| Compound | Symmetry | System | Method | Remark | Result | measured |
|---|---|---|---|---|---|---|
| monoclinic Cd3ZnSSe2Te | Cm | - | HSE06 hybrid DFT | - | calculated E_g 1.34 eV | - |
| trigonal Zn6S3Se2Te | P3m1 | biaxial ε_∥ = +1.5%, (0001) plane | Stillinger-Weber (force field) | - | ΔE vs. the undeformed cell 5.417 meV per atom; avg. in-plane stress (+ = tension) 2.543 GPa | - |
| monoclinic Pb3ZnS4 | C2/m | - | PBEsol+U | - | hole effective mass (harmonic mean over directions) 0.228 m_e | - |
| VCrO2 | R-3m | - | r2SCAN meta-GGA | not the ground state; doubtful: it relaxed to a cell whose proportions differ from the given one's by over 8% | lowest zone-center optical phonon frequency (negative if imaginary) 134.6 cm⁻¹ | - |
| trigonal SnHf2S3Se3 | P3m1 | biaxial ε_∥ = -3%, (0001) plane | r2SCAN+D3(BJ) | - | mean atomic volume 22.9 Å3/atom | - |
| monoclinic AlGaIn2P2As2 | Cm | - | HSE06 hybrid DFT | - | mean atomic volume 24.3 Å3/atom | - |
| YRhIn2 | Cmcm | - | r2SCAN meta-GGA | - | mean atomic volume 21.6 Å3/atom | - |
| Cd2HgCu2S5 | R3m | - | DFT (PBEsol) | - | formation enthalpy -0.31 eV per atom | - |
| FeCo3Ni2 | P2/m | - | DFT (PBEsol) | - | bulk modulus B 229 GPa | - |
| orthorhombic Mo2ZrC | Cmmm | keeping the ZrTa2C lattice | vdW-DF-cx | - | calculated E_g 0.00 eV | - |
| bct In | - | uniaxial strain ε = +1% along [001] | r2SCAN meta-GGA | - | intrinsic resistivity at 300 K 9.7 μΩ cm | unstrained In (I4/mmm): resistivity = 8 μΩ cm (293 K, bulk metal) |
| tetragonal PtSr2H4 | I4/mmm | biaxial ε_∥ = +1%, (001) plane | SevenNet-l3i5 (machine-learned potential) | without LO-TO splitting | highest phonon wavenumber at q = 0 (without LO–TO splitting) 2059 cm⁻¹ | - |
| InAl6Sb3As4 | C2/m | at 4 GPa | vdW-DF-cx | - | electronic DOS in a window of about ±0.4 eV centered on the Fermi energy 0.357 states/eV per atom | - |
| rock-salt AlP | Fm-3m | - | DFT (PBEsol) | - | electronic DOS in a window of about ±0.2 eV centered on the Fermi energy 0.329 states/eV per atom; average band velocity magnitude at E_F 6.650 10⁵ m/s; E − E_ZB 207.6 meV per atom | - |
| Cu2ZnI2Cl2 | Cmm2 | - | DFT-LDA | - | electron effective mass 0.24 m_e | - |
| fluorite-type Sn2Pt | - | - | HISS+SOC | doubtful | electronic DOS in a window of about ±0.4 eV centered on the Fermi energy 0.336 states/eV per atom | - |
| tetragonal In2Co | P4/mmm | - | BEEF-vdW | - | electronic DOS in a window of about ±0.2 eV centered on the Fermi energy 0.736 states/eV per atom; average band velocity magnitude at E_F 4.405 10⁵ m/s; arithmetic mean of the Voigt and Reuss shear moduli 42.69 GPa; Hill-averaged Young's modulus 109.0 GPa; elastic stiffness coefficient c11 149.1 GPa; elastic stiffness coefficient c12 31.35 GPa | - |
| tetragonal W2SrBaO8 | I-4m2 | - | DFT (PBEsol) | without LO-TO splitting | highest phonon wavenumber at q = 0 (without LO–TO splitting) 954 cm⁻¹ | - |
| trigonal RhCdTlCl6 | P312 | - | DFT-LDA | - | calculated smallest direct gap 1.617 eV | - |
| V2CrMoPt8 | Fmmm | - | DFT (PBEsol) | not the ground state | VMoPt4–VCrPt4 mixing energy (Pmmm endmembers as reference) -3.028 meV per atom; Voigt-Reuss-Hill Poisson ratio ν_VRH 0.286; aggregate compressional wave velocity V_P 5.141 km/s; isotropic aggregate V_S 2.813 km/s; Debye temperature (elastic) 384.8 K | - |
| Ag2MgSiTe4 | I-42m | - | r2SCAN meta-GGA | - | formation enthalpy -0.33 eV per atom | - |
| SnPb2Se3 | P-3m1 | - | r2SCAN meta-GGA | - | mean atomic volume 28.8 Å3/atom | - |
| monoclinic CaSr2Ra3Se3Te3 | Cm | - | r2SCAN meta-GGA | - | formation enthalpy -2.11 eV per atom | - |
| tetragonal MgTe | P42/mnm | - | HSE06 hybrid DFT | - | calculated smallest direct gap 3.275 eV | MgTe (F-43m): band gap = 3.6 eV |